Simulation summary

PET-OMat-S (machine-learned potential) predicts that monoclinic ZnSnPb₂Se₄ in Pm has a formation energy per atom of -0.47 eV per atom. WC gives orthorhombic ordered Mg₁.₅Zn₀.₅Pd in Cmmm (remark: doubtful: it includes the strain energy of another functional's geometry) a formation energy per atom of -0.52 eV per atom. LDA predicts that Ag3SeH in Pm-3m has a frequency of the lowest Γ-point optical mode (negative values denote imaginary frequencies) of -93.92 cm⁻¹. LDA predicts that triclinic C₁₆H₈F₆O₆S₂ in P-1 (pressurized to 1 GPa) (remark: doubtful) has an effective mass of electrons of 2.82 m0. PBEsol gives cubic tantalum monophosphide in Fm-3m a mean atomic volume of 15.8 Å³ per atom. HSE06+D3 predicts that cubic silicon(IV) bromide in I-43m (pressurized to 0.5 GPa) has a calculated direct band gap of 5.419 eV and a directional harmonic mean hole mass ⟨1/mh*⟩⁻¹ of 1.522 m0. PBEsol gives Y3RuSn3Ge2 in P-62m a formation energy per atom of -0.69 eV per atom. SevenNet-0 (machine-learned potential) predicts that monoclinic Al₂GaP₃ in Cc (uniaxially strained by -1% along [100]) has a strain energy per atom of 0.541 meV atom⁻¹ and a tension-positive uniaxial stress of -0.819 GPa. TASK predicts that rhombohedral AlSmH₆ in R-3m has a magnetic moment per atom of 0.62 Bohr magnetons per atom. optPBE-vdW predicts that rhombohedral CuCoMg₂O₆ in R3 (at the lattice parameters of Mg₂IrCuO₆) has a magnetic moment per atom of 0.30 Bohr magnetons per atom. MACE-MPA-0 (machine-learned potential) gives tetragonal Al₄Ti₃Ru in P4/mmm a B0 of 149 GPa. r²SCAN predicts that FeIr8 in I4/mmm (+1% biaxial strain in the (001) plane) has a spin polarization near EF of 15.18 %, a max. atomic spin moment ms of 3.128 μ_B and an avg. in-plane stress (+ = tension) of 5.581 GPa. HSE06 gives cubic GaCoRuTa in P-43m a calculated band gap of 0.00 eV. PBEsol predicts that monoclinic AuCuV₁₀ in C2/m ([010], [100] shear strain component = +3%) has an electronic density of states near the Fermi level (within about 0.4 eV) of 1.075 states/eV per atom, a strain energy per atom of 2.772 meV atom⁻¹ and a shear stress component of 2.229 GPa. In the lab, unstrained WIn6O12 (R-3) shows a volume of 12.19 Å³/atom (diffraction). r²SCAN predicts that rhombohedral WIn₆O₁₂ in R-3 ((11-20) biaxial strain, ε = +1.5%) has a mean atomic volume of 12.6 Å³ per atom. r²SCAN gives monoclinic Ru₃Mo₂W₃ in Pm an electronic density of states near the Fermi level (within about 0.2 eV) of 0.946 states/eV per atom. r2SCAN+D3(BJ) gives monoclinic C₁₂H₆N₂O₂S₂ in P2₁/c (pressurized to 6 GPa) a maximum distance from H to its first-shell neighbors of 1.077 Å and a volumetric change of -18.85 %. LDA gives cubic In₃S₄ in Fd-3m a formation energy per atom of -0.61 eV per atom. Experiment gives unstrained InGaP2 (phase not stated) a band gap of 1.86 eV (lattice-matched to GaAs; varies with ordering). r²SCAN predicts that InGaP2 in P3m1 (-3% biaxial strain in the (0001) plane) has a calculated band gap of 1.13 eV. HSE06+D3 gives tetragonal AsGaO₃ in P4mm a calculated band gap of 1.75 eV. r²SCAN predicts that tetragonal ordered InSb₀.₅As₀.₅ in P-4m2 has a mean atomic volume of 31.8 Å³ per atom. r²SCAN gives monoclinic PtTi₄Hf₂Sb in Pm a calculated band gap of 0.00 eV. r2SCAN+D4 gives carbon dioxide-III (under biaxial strain of +2.25% in the (010) plane, other dimensions fixed) a calculated direct band gap of 7.763 eV. r²SCAN predicts that orthorhombic RuTiZr₄N₆ in Amm2 has a mass density of 7.120 g cm⁻³, an average nearest-neighbour interatomic distance of 2.187 Å, a lattice constant a of 5.394 Å, a lattice constant b of 3.112 Å, a c of 16.61 Å and a ⟨d⟩ from the Ru site to its 6 NNs of 2.328 Å.